At the HSE06 hybrid DFT level, rhombohedral LiAl$_2$IO$_6$ (R3) shows a mass density of 4.686 g/cm3, an average nearest-neighbor distance of 1.905 Å, an a of 5.147 Å, a unit-cell parameter c of 13.15 Å and a mean bond length between the Al site and its 6 nearest neighbours of 1.926 Å.

According to HSE06 hybrid DFT, triclinic ZrTi$_2$Pt$_2$NiGe$_3$ (P1) (ordered, space group P1, 50% unlike pairs) has a mass density of 9.164 g/cm3, an average nearest-neighbor distance of 2.493 Å, an a of 7.225 Å, a length of lattice vector b of 7.236 Å and a unit-cell parameter c of 7.251 Å.

In the lab, FeB2 (P6/mmm) shows a = 3.045, c = 3.035 Å (diffraction). According to DFT (PBEsol), FeB2 (P6/mmm) has a mass density of 6.030 g/cm3, an average nearest-neighbor distance of 1.902 Å, an a of 3.032 Å, a unit-cell parameter c of 2.678 Å and a mean bond length between the Fe site and its 12 nearest neighbours of 2.204 Å.

At the r2SCAN meta-GGA level, orthorhombic TiSiC$_2$ (Pmc2$_1$) shows a mass density of 3.623 g/cm3, an average nearest-neighbor distance of 1.909 Å, an a of 3.233 Å, a length of lattice vector b of 5.875 Å, a unit-cell parameter c of 4.824 Å and a mean bond length between the Ti site and its 4 nearest neighbours of 2.052 Å.

According to HSE06 hybrid DFT, AuAlS2 (R3m) has a mass density of 6.563 g/cm3, an average nearest-neighbor distance of 2.360 Å, an a of 3.504 Å and a mean bond length between the Au site and its 4 nearest neighbours of 2.677 Å.

According to r2SCAN+rVV10, hexagonal AlB$_5$N$_5$Sb (P-6m2) has a mass density of 2.734 g/cm3, an average nearest-neighbor distance of 1.800 Å, an a of 3.117 Å, a unit-cell parameter c of 19.69 Å and a mean bond length between the Sb site and its 3 nearest neighbours of 1.800 Å.

According to r2SCAN meta-GGA, Sn2ZnSSe2 (Cmc21) has a mass density of 4.820 g/cm3, an average nearest-neighbor distance of 2.483 Å, an a of 17.00 Å, a length of lattice vector b of 6.404 Å, a unit-cell parameter c of 6.239 Å and a mean bond length between the Sn site and its 4 nearest neighbours of 2.910 Å.

At the r2SCAN+rVV10 level, trigonal ZrPt$_3$Se$_5$Te$_3$ (P3m1) shows a mass density of 8.523 g/cm3, an average nearest-neighbor distance of 2.636 Å, an a of 3.827 Å, a unit-cell parameter c of 22.33 Å and a mean bond length between the Zr site and its 6 nearest neighbours of 2.881 Å.

At the r2SCAN meta-GGA level, orthorhombic Hg$_3$Ag (Pmm2) shows a mass density of 13.32 g/cm3, an average nearest-neighbor distance of 3.030 Å, an a of 3.264 Å, a length of lattice vector b of 5.227 Å, a unit-cell parameter c of 5.186 Å and a mean bond length between the Hg site and its 12 nearest neighbours of 3.157 Å.

Measurements on FePt2Ni (ferronickelplatinum, P4/mmm) find a density of 15.39 g/cm³. According to DFT (PBEsol), monoclinic FePt$_2$Ni (P2/m) has a mass density of 15.78 g/cm3, an average nearest-neighbor distance of 2.617 Å, an a of 4.523 Å, a length of lattice vector b of 2.694 Å, a unit-cell parameter c of 4.652 Å and a β (conventional cell) of 110.4 degrees.

At the r2SCAN meta-GGA level, tetragonal FeSn$_5$ (I4/mcm) (remark: doubtful: two programs disagree under PBEsol) shows a mass density of 7.400 g/cm3.

According to HSE06 hybrid DFT, tetragonal Ba$_4$Bi$_2$S (I4/mmm) has a mass density of 5.305 g/cm3, an average nearest-neighbor distance of 3.181 Å, an a of 5.827 Å, a unit-cell parameter c of 18.43 Å and a mean bond length between the S site and its 5 nearest neighbours of 2.985 Å.

At the r2SCAN meta-GGA level, monoclinic Ga$_4$AlBP$_4$Sb$_2$ (Cm) shows a mass density of 4.474 g/cm3, an average nearest-neighbor distance of 2.257 Å, an a of 6.790 Å, a length of lattice vector b of 11.66 Å, a unit-cell parameter c of 6.788 Å and a β (conventional cell) of 109.1 degrees.

According to r2SCAN meta-GGA, orthorhombic MoIr (Pnma) has a mass density of 16.15 g/cm3, an average nearest-neighbor distance of 2.714 Å, an a of 9.615 Å, a length of lattice vector b of 4.428 Å, a unit-cell parameter c of 5.566 Å and a shortest Ir nearest-neighbor distance of 2.707 Å.

According to r2SCAN meta-GGA, orthorhombic La$_2$CoFeSi$_4$ (Amm2) has a mass density of 5.864 g/cm3, an average nearest-neighbor distance of 2.509 Å, an a of 4.009 Å, a length of lattice vector b of 4.141 Å, a unit-cell parameter c of 17.23 Å and a mean bond length between the Co site and its 4 nearest neighbours of 2.293 Å.

According to r2SCAN meta-GGA, trigonal SrCoPdO$_6$ (P-31c) has a mass density of 4.932 g/cm3, an average nearest-neighbor distance of 1.921 Å, an a of 5.025 Å and a unit-cell parameter c of 10.75 Å.

According to r2SCAN+D3(BJ), TiSn2VSe3S5 (Pm) has a mass density of 4.605 g/cm3, an average nearest-neighbor distance of 2.478 Å, an a of 5.884 Å, a length of lattice vector b of 3.521 Å, a unit-cell parameter c of 12.77 Å and a β (conventional cell) of 90.47 degrees.

According to r2SCAN meta-GGA, tetragonal NbZrGe$_2$O$_8$ (P-42m) has a mass density of 5.880 g/cm3, an average nearest-neighbor distance of 1.925 Å, an a of 4.912 Å, a unit-cell parameter c of 5.354 Å and a mean bond length between the Nb site and its 4 nearest neighbours of 1.883 Å.

According to r2SCAN meta-GGA, trigonal In$_2$PdAu$_3$Sn$_3$ (P3m1) has a mass density of 10.19 g/cm3, an average nearest-neighbor distance of 2.760 Å, an a of 4.595 Å, a unit-cell parameter c of 11.44 Å and a mean bond length between the Pd site and its 10 nearest neighbours of 3.009 Å.

At the r2SCAN meta-GGA level, orthorhombic WOs$_3$ (Pmmn) shows a mass density of 21.66 g/cm3, an average nearest-neighbor distance of 2.700 Å, an a of 4.378 Å, a length of lattice vector b of 5.516 Å, a unit-cell parameter c of 4.790 Å and a mean bond length between the W site and its 12 nearest neighbours of 2.737 Å.

At the DFT (PBEsol) level, AgZnNbO4 (C2) (C2 order) shows a mass density of 6.371 g/cm3, an average nearest-neighbor distance of 1.977 Å, an a of 5.509 Å, a length of lattice vector b of 9.265 Å, a unit-cell parameter c of 10.16 Å and a β (conventional cell) of 95.57 degrees.

According to rVV10, trigonal VW$_4$S$_6$Se$_4$ (P3m1) has a mass density of 7.327 g/cm3, an average nearest-neighbor distance of 2.482 Å, an a of 3.303 Å, a unit-cell parameter c of 31.05 Å and a mean bond length between the W site and its 6 nearest neighbours of 2.505 Å.

At the r2SCAN meta-GGA level, tetragonal Ir$_3$Cu (I4/mmm) shows a mass density of 19.39 g/cm3, an average nearest-neighbor distance of 2.682 Å, an a of 3.793 Å, a unit-cell parameter c of 7.623 Å and a mean bond length between the Cu site and its 12 nearest neighbours of 2.686 Å.

At the r2SCAN meta-GGA level, In2Tl2Al3P7 (R3m) shows a mass density of 4.660 g/cm3, an average nearest-neighbor distance of 2.457 Å, an a of 4.062 Å, a unit-cell parameter c of 70.04 Å and a mean bond length between the P site and its 4 nearest neighbours of 2.494 Å.